rhombohedral Ba1 C1 Se1 Sn1 in No. 160, under an applied pressure of 2 GPa by GGA-PBEsol -> average Fermi velocity 2.217 10⁵ m/s
orthorhombic ordered HfGa₀.₅Al₀.₅ in No. 65, under biaxial strain of +2% in the (010) plane, other dimensions fixed by GGA-PBE (remark: doubtful) -> average Fermi velocity 4.342 10⁵ m/s
hexagonal As2 Ba1 in No. 191, at the lattice parameters of BaSi₂ by GGA-PBEsol (remark: doubtful) -> average Fermi velocity 7.099 10⁵ m/s
dhcp aluminum by WC (remark: doubtful) -> average Fermi velocity 12.99 10⁵ m/s
cubic calcium disilicide (CaSi₂) in No. 225 by GGA-PBEsol (remark: doubtful) -> average Fermi velocity 5.627 10⁵ m/s
Heusler FeCo₂Ge in No. 225, under an applied pressure of 7.5 GPa by LDA -> average Fermi velocity 2.363 10⁵ m/s, largest on-site spin moment 2.692 μB
NaSn3 in Pm-3m by r²SCAN (remark: doubtful) -> average Fermi velocity 7.451 10⁵ m/s
tetragonal ordered Hg₀.₇₅Zn₀.₂₅ in No. 139 by GGA-PBE (remark: doubtful) -> average Fermi velocity 12.26 10⁵ m/s
LaSi2 in P6/mmm by GGA-PBE (remark: doubtful) -> average Fermi velocity 5.319 10⁵ m/s
B2 MnPd in No. 221 by GGA-PBEsol (remark: not the ground state; doubtful) -> average Fermi velocity 4.860 10⁵ m/s
hcp silver, hexagonal close-packed starting structure by GGA-PBEsol (remark: doubtful) -> average Fermi velocity 12.89 10⁵ m/s
orthorhombic ordered Ta₀.₅Nb₀.₅P in No. 25, +1.6% [010] uniaxial strain by GGA-PBEsol (remark: doubtful) -> average Fermi velocity 3.393 10⁵ m/s
hexagonal cobalt aluminide (CoAl) in No. 194 by GGA-PBE (remark: doubtful) -> average Fermi velocity 2.968 10⁵ m/s
cubic Ca1 Ho1 Pd2 in No. 225, under biaxial strain of +3% in the (001) plane by GGA-PBEsol (remark: not the ground state) -> average Fermi velocity 1.073 10⁵ m/s, spin polarization near the Fermi level -82.28 %, largest on-site spin moment 3.526 μB, energy relative to the unstrained structure 9.892 meV per atom, average in-plane stress (σ_xx + σ_yy)/2 (tensile > 0) 3.145 GPa
cubic bismuth monoiodide (BiI) in No. 221 by GGA-PBE -> average Fermi velocity 7.791 10⁵ m/s
cubic Cd1 Pt3 in No. 221 by LAK (remark: doubtful) -> average Fermi velocity 4.115 10⁵ m/s
tetragonal Au1 Ga1 O2 in No. 99 by r²SCAN -> average Fermi velocity 2.196 10⁵ m/s
B2 TiCu, P4/mmm before relaxation by r²SCAN -> average Fermi velocity 3.758 10⁵ m/s, largest on-site spin moment 0.724 μB
tetragonal Cu2 In1 Sb1 in No. 123 by GGA-PBE -> average Fermi velocity 9.498 10⁵ m/s
hexagonal Bi2 Pb1 Sn1 in No. 187 by rSCAN -> average Fermi velocity 7.356 10⁵ m/s
Al2AsSb in P4/mmm, at 2 GPa by r²SCAN (remark: doubtful) -> average Fermi velocity 6.141 10⁵ m/s
L11 CuPt in R-3m, on the lattice of NiPt by LDA -> average Fermi velocity 7.750 10⁵ m/s
Au in Im-3m by revPBE -> average Fermi velocity 13.85 10⁵ m/s, second-order elastic constant C11 114.8 GPa, second-order elastic constant C12 114.7 GPa
CoPdGeSi in Pmm2 by WC -> average Fermi velocity 3.506 10⁵ m/s
YGa2 in P6/mmm by GGA-PBEsol (remark: doubtful) -> average Fermi velocity 6.424 10⁵ m/s
trigonal Ga1 In1 N1 Sb1 in No. 156 by GGA-PBEsol (remark: doubtful) -> average Fermi velocity 4.078 10⁵ m/s
D03 Fe₃Ge by GGA-PBEsol -> average Fermi velocity 2.771 10⁵ m/s, spin polarization near the Fermi level -17.54 %, largest on-site spin moment 2.526 μB [experiment: Fe3Ge (Pm-3m): ordered moment = 2.2 μB (for Fe, by magnetisation measurements)]
orthorhombic Cu1 Ni1 in No. 65 by r²SCAN -> average Fermi velocity 3.731 10⁵ m/s
rhombohedral Al1 Ga1 N1 Sb1 in No. 160, under an applied pressure of 4 GPa by GGA-PBEsol (remark: doubtful) -> average Fermi velocity 9.154 10⁵ m/s
orthorhombic Ag1 Nb1 in No. 65, at the lattice parameters of MoAg by GGA-PBE (remark: doubtful) -> average Fermi velocity 5.831 10⁵ m/s
hcp cobalt, under biaxial strain of -2% in the (0001) plane by GGA-PBEsol (remark: doubtful) -> average Fermi velocity 3.474 10⁵ m/s, energy relative to the unstrained structure 14.40 meV per atom
hexagonal manganese antimonide (MnSb) in No. 194 by LDA (remark: doubtful) -> average Fermi velocity 2.675 10⁵ m/s